Task: estimate the r²SCAN+rVV10 result for Si2Te (Cmcm, No. 63) (at p = 2 GPa) (remark: without LO-TO splitting).
Answer: highest zone-center phonon frequency 511 cm⁻¹

Task: estimate the r²SCAN+D3(BJ) result for PbP (P-3m1, No. 164).
Answer: volume 23.8 Å³ per atom

Q: What does r²SCAN+SOC give for ordered NbW0.5Mo0.5 (P4/mmm, No. 123)?
A: The density of states within about 0.2 eV of the Fermi level is 0.595 states/eV per atom and the mean Fermi velocity is 7.354 10⁵ m/s.

Task: estimate the DFT-r2SCAN result for ScTiSi (P4/nmm, No. 129).
Answer: resistivity times mean free path, ρλ (along c) 41.93 10⁻¹⁶ Ω m²

Task: estimate the GFN1-xTB (tight binding) result for GaAl3P3Sb (Cm, No. 8).
Answer: lowest optical phonon at the zone centre (negative if imaginary) 36.87 cm⁻¹

Q: What does HSE03 give for Ir3Cu (Pmmm) (remark: without LO-TO splitting)?
A: The highest zone-center phonon frequency is 231 cm⁻¹.

Q: What does HLE16 give for Sr2Sn (Fm-3m, No. 225) (remark: doubtful)?
A: The mean electronic relative permittivity is 8.793 and the long-wavelength refractive index (mean over directions) is 2.965.

Q: What does HSE06+D3(BJ) give for HfTa2Pt2S10 (C2/m, No. 12) (-0.75% biaxial strain parallel to (100))?
A: The volume is 18.6 Å³ per atom.

Experiment gives SnS2 (P63mc) a band gap of 2.22 eV (4-layer polytype, optical absorption).
Q: What does revPBE0 give for 4H-SnS2 (P63mc, No. 186)?
A: The theoretical band gap is 2.92 eV.

Q: What does DFT-HSE06 give for Sn2Si7C (R3m, No. 160) (+1.5% equibiaxial strain in (0001), other strain components zero)?
A: The theoretical band gap is 0.00 eV.

Task: estimate the r²SCAN50+SOC result for MgZn2CdS2Se2 (Pm, No. 6).
Answer: volume 23.1 Å³ per atom

Q: What does DFT (LDA) give for AuIn5S4Se4 (P-42m, No. 111) (lattice fixed to that of AgIn5S4Se4)?
A: The theoretical band gap is 0.00 eV.

Q: What does rVV10 give for Li2MgBr4 (Cmmm, No. 65) (+0.75% shear, axes [100] and [001])?
A: The lowest optical phonon at the zone centre (negative if imaginary) is 68.61 cm⁻¹.

Q: What does DFT-r2SCAN give for TaVMn4Ga2 (I4/mmm, No. 139) (remark: doubtful; without LO-TO splitting)?
A: The highest zone-center phonon frequency is 271 cm⁻¹.

Q: What does DFT-HSE06 give for LaY3Te4F4 (P2/m, No. 10)?
A: The volume is 25.3 Å³ per atom.

Q: What does GFN1-xTB (tight binding) give for Ga4BP5 (I-4, No. 82)?
A: The lowest optical phonon at the zone centre (negative if imaginary) is 99.35 cm⁻¹.

Q: What does DFT (LDA) give for Zr3TiN (Pm-3m)?
A: The density of states within about 0.2 eV of the Fermi level is 0.943 states/eV per atom.

Q: What does PET-MAD-S 1.6 (machine-learned potential) give for Mo2Al (I4/mmm, No. 139)?
A: The lowest optical phonon at the zone centre (negative if imaginary) is 175.1 cm⁻¹.

Task: estimate the DFT-PBEsol result for LaOsSi3 (I4mm, No. 107).
Answer: volume 17.9 Å³ per atom

Q: What does SevenNet-l3i5 (machine-learned potential) give for CaCu2SiS4 (I-42m) (-0.8% uniaxial strain along [100])?
A: The lowest optical phonon at the zone centre (negative if imaginary) is 49.53 cm⁻¹.

Q: What does TASK give for NaScS2 (R3m) (on the lattice of NaAlS2)?
A: The theoretical band gap is 2.09 eV.

Task: estimate the DFT-HSE06 result for BaMoAsO6 (P312, No. 149).
Answer: theoretical band gap 1.61 eV

Q: What does DFT-HSE06 give for Ba4SiP (P4/mmm, No. 123)?
A: The lowest optical phonon at the zone centre (negative if imaginary) is 33.27 cm⁻¹.

Experimentally, unstrained PbTe (Fm-3m) has a band gap of 0.3 eV (298 K).
Task: estimate the DFT-HSE06 result for PbTe (P63/mmc, No. 194) (+2.4% equibiaxial strain in (11-20), other strain components zero).
Answer: theoretical band gap 0.55 eV